Calculated properties

Crystal & Space group & System & expt. & Functional & Volume [Å^3/atom] \\
\hline
rhombohedral AsGePZn & R3m & +1% biaxial strain in the (0001) plane & - & PET-OMAD-S (machine-learned potential) & 21.5 \\
trigonal AlCu2InO4 & P-3m1 & - & - & PBE+U+D3(BJ) & 12.0 \\
monoclinic CrO6W & Pm & - & - & r²SCAN+rVV10 & 14.3 \\
B2 AuCd & - & - & volume 18.30 Å³/atom (diffraction) & PBEsol & 18.3 \\